At the r²SCAN+DMFT at 600 K with a fixed double counting, paramagnetic, with an assumed rate for phonons level, tetragonal FeCo5Ga2 [I4/mmm] shows a DMFT resistivity at 600 K of 146 micro-ohm cm and a DMFT Seebeck coefficient at 600 K of -1.6 μV/K.

At the DFT (r2SCAN) level, a (10-10)-oriented trigonal MgZnTeS surface [P3m1] shows a surface energy per unit area of 0.40 J/m2.

According to DFT (r2SCAN), a (10-10)-oriented hexagonal Lu5In3 surface [P6_3/mcm] has a surface energy per unit area of 1.21 J/m2.

At the DFT (r2SCAN) level, monoclinic ZrTa5C6 [C2/m] shows a bulk resistivity at room temperature of 22.0 micro-ohm cm.

At the DFT (r2SCAN) level, monoclinic Ag3SnP7 [P2_1/m] shows an average volume per atom of 20.1 Å^3/atom. Experimentally, it has a volume of 19.82 Å³/atom (diffraction).

At the r²SCAN+rVV10 level, GeAsS [P-1] shows a r2SCAN phonon thermal conductivity in the a direction at room temperature from Boltzmann transport theory of 6.72 W m⁻¹ K⁻¹, a BTE-calculated b-direction phonon thermal conductivity κ_ph at room temperature in r2SCAN of 16.50 W m⁻¹ K⁻¹, a phonon thermal conductivity along the c axis at room temperature from r2SCAN Boltzmann transport calculations of 4.06 W m⁻¹ K⁻¹, a phonon MFP at 50% of cumulative κ_L at room temperature from the Boltzmann transport equation with r2SCAN of 53.8 nm, a directionally averaged lattice thermal conductivity κ_l at room temperature for a monoisotopic composition (Peierls–Boltzmann equation, r2SCAN) of 8.46 W m⁻¹ K⁻¹ and a relative weight of four-phonon processes in the scattering of heat-conducting phonons at room temperature (r2SCAN Boltzmann transport) of 12.2 %.

According to DFT (r2SCAN), La3Ag2Zn2Si4 [Immm] has an enthalpy of formation of -0.61 eV per atom.

At the Boltzmann equation in r²SCAN+U level, orthorhombic BaFeF4 [Cmc2_1] shows a r2SCAN+U BTE mode-averaged phonon linewidth normalized by frequency at room temperature of 9.57 %.

According to DFT (r2SCAN), a (11-20)-oriented hexagonal LaHTe surface [P-6m2] has a surface energy per unit area of 0.82 J/m2.

At the DFT (r2SCAN) level, orthorhombic ZrMnIr [Imma] shows a net spin moment of 0.00 μ_B/atom.

According to DFT (r2SCAN), Ag2ZnSnS4 [I-42m] has a density ρ of 4.78 g/cm³, an energy relative to competing phases of 20 meV per atom and an atomization energy per atom of 3.27 eV per atom. Experiment gives Ag2ZnSnS4 (pirquitasite, I-4) a density of 4.822 g/cm³ (calculated from X-ray cell, X-ray diffraction).

According to DFT (r2SCAN), the (11-20) surface of Sr4RuO6 [R-3c] has a valence band maximum below the vacuum level of 2.18 eV.

At the DFT (r2SCAN) level, monoclinic Bi5Ir2O12 [C2/m] shows a maximum on-site magnetic moment of 0.25 μB, a saturation magnetic polarisation J_s of 0.00 T, a magnitude of the spin polarization at the Fermi level of 0.00 % and a ferromagnetic stabilization energy relative to the lowest competing magnetic order of -6 meV per magnetic atom.

According to the Boltzmann equation for a metal (on r²SCAN's electron-phonon coupling, with PBEsol's spin-orbit correction), Y3PtO [Cmcm] has an electron λ_mfp (300 K, r2SCAN, any SOC correction applied) of 2.5 nm, a phonon-limited electrical resistivity at room temperature of 118.65 micro-ohm cm, a 300 K resistivity of 8-nm-wide square nanowires from r2SCAN, corrected for spin-orbit interaction where applicable of 81.1 micro-ohm cm, a τ_Drude (300 K, r2SCAN, SOC-corrected where applicable) of 7.6 fs, a r2SCAN electrical resistivity anisotropy ratio (max/min, including any SOC correction) of 4.93 and a phonon-limited resistivity at room temperature along the most conductive direction (r2SCAN, with any spin-orbit correction) of 70.66 micro-ohm cm.

At the DFT (r2SCAN) level, a (0 1 5)-oriented orthorhombic Hf3Cu4Si4 surface [Immm] shows a surface energy per unit area of 1.77 J/m2.

According to PBEsol, quasi-harmonic to first order, ε-iron monosilicide has a direction-averaged linear CTE at room temperature from PBEsol of 7.4 ppm/K, an average linear thermal expansion coefficient from 300 to 1000 K calculated with PBEsol of 8.6 ppm/K, a PBEsol Grüneisen parameter γ at room temperature of 1.58 and a PBEsol thermal pressure coefficient at room temperature of 5.21 MPa/K. Measurements on it find a linear thermal expansion coefficient of 13 10⁻⁶/K (298 K).